ScHfTaO6(100) surface in P4_2nm, #102, 7.2 Å thick | PBEsol | E_vac − E_CBM 4.3 eV
C14 Laves phase ScTc2 in P6_3/mmc, #194, Mg substituting for Sc (MgSc), 1 of 12 replaced | HSE06 | N(E) within ~0.4 eV of EF 0.589 states/eV per atom
CsRu2As2(101) surface in I4/mmm, #139, 11.6 Å thick | HSE06 | electron work function 3.9 eV
HfSnS4 in Pmc2_1, #26 | PET-OMAD-S+D3(BJ) (machine-learned potential) | E_f -1.1 eV atom⁻¹
IrNiGe2Si2 in R-3m, #166, Bi substituting for Ge (BiGe), 1 of 8 replaced | r²SCAN | substitution energy E_sub 1.7 eV
TiV2MoO10 in P4, #75, neutral O vacancy (Vac_O) (next to 1 Mo and 1 V), 28-atom simulation cell, with respect to the elemental phases | r²SCAN | defect formation energy 4.3 eV
Mg4NbPd5 in P4/mmm | r2SCAN+rVV10 | N(E) within ~0.2 eV of EF 0.392 states/eV per atom
Sr2Au3Ga4Bi in P-4m2, #115 | HSE12s | N(E) within ~0.4 eV of EF 0.330 states/eV per atom
Ru3NiAl6 in Amm2 | PBEsol | N(E) within ~0.4 eV of EF 0.339 states/eV per atom
AgAlS2 in P3m1, Ti substituting for Ag, 1 in 9 | LDA (remark: doubtful: it includes the strain energy of another functional's geometry) | substitution energy E_sub 0.4 eV
MgSn2As2 in R-3m, (11-20) surface, 8.1 Å film | rVV10 | electron work function 4.6 eV
CsKPdH4(100) surface in I-4m2, #119, 15.2 Å thick | r2SCAN+D3(BJ)-ATM (remark: doubtful: it includes the strain energy of another functional's geometry) | surface formation energy 0.2 J/m²
V2W6CN7 in P3m1, #156 | MACE-MPA-0 (machine-learned potential) | E_f -0.4 eV atom⁻¹
PdNi2Ge2 in Pm, (010) surface, 9.2 Å film | r2SCAN+rVV10 | electron work function 4.8 eV
V6RhPt in Pm-3, #200 | HSE06 | N(E) within ~0.4 eV of EF 0.733 states/eV per atom
A15 Nb3Ge in Pm-3n, #223, As substituting for Nb (AsNb), 1 of 24 replaced | HSE06 | substitution energy E_sub -0.6 eV
Co3GaAl2(110) surface in P4/mmm, #123, 4.0 Å thick | PBEsol | electron work function 4.8 eV
Sr4ZnIn3(110) surface in P4/mmm, #123, 13.9 Å thick | r²SCAN | mean NN distance 3.391 Å | z_max − z_min of the slab's atomic positions 11.67 Å | separation of the closest pair of atoms 3.202 Å
Ba4Ga in I4/m, (001) surface, 12.5 Å film | r²SCAN | surface formation energy 0.5 J/m²
scheelite-type GdVO4 | MACE-MPA-0 (machine-learned potential) | cell volume per atom 13 A^3/atom; vs experiment: GdVO4 (I41/amd): volume = 13.86 Å³/atom (293 K, diffraction)
Mg2Au2Ag in P4/mbm, #127 | PBEsol | bulk elastic modulus 82 GPa
ordered Ga0.75Al0.25P0.5Sb0.5 in R3m, #160, Zn substituting for Ga (ZnGa) (site 1 of 3), 1 of 12 replaced | r²SCAN | N(E) within ~0.4 eV of EF 0.103 states/eV per atom
CaNi3O4 in Pm-3n, #223, neutral Ca vacancy (VCa), 32-atom simulation cell, with respect to the elemental phases | PBEsol (remark: doubtful) | defect formation energy 6.5 eV
V2Pt3 in I4/mmm, (110) surface, 3.8 Å film | r2SCAN+SOC | electron work function 4.9 eV
V5S8 in C2/m, #12 | HSE06 (remark: doubtful: the cells may be in different spin or electronic states, so their differences needn't come from the stated change) | N(E) within ~0.4 eV of EF 0.184 states/eV per atom
K3OBr in P4/mbm, (100) surface, 7.3 Å film | PBEsol | E_vac − E_CBM 1.1 eV
TiTaSb(100) surface in I4/mmm, #139, 8.0 Å thick | HSE06 (remark: doubtful: it includes the strain energy of another functional's geometry) | surface formation energy 1.8 J/m²
Rh2CoAl3 in P4/mmm, #123 | HISS | N(E) within ~0.2 eV of EF 0.176 states/eV per atom | spin polarization near EF 36.57 % | max. atomic spin moment ms 1.383 Bohr magnetons
Ba2Pb4HfO8 in I4/mmm, #139 | r²SCAN | cell volume per atom 19 A^3/atom
Ta2V2CrMn in P4mm | PBEsol | N(E) within ~0.4 eV of EF 0.826 states/eV per atom | mixing energy relative to V4CrMn and Ta4CrMn in the P4/mmm structure 31.32 meV per atom
CoGe in Pnma, (100) surface, 8.0 Å film | SevenNet-l3i5 (machine-learned potential) | surface formation energy 1.7 J/m²
Rh3Co4(11-20) surface in R-3m, #166, 3.9 Å thick | LDA | N(E) within ~0.2 eV of EF 1.891 states/eV per atom | spin polarization near EF -32.02 % | max. atomic spin moment ms 1.962 Bohr magnetons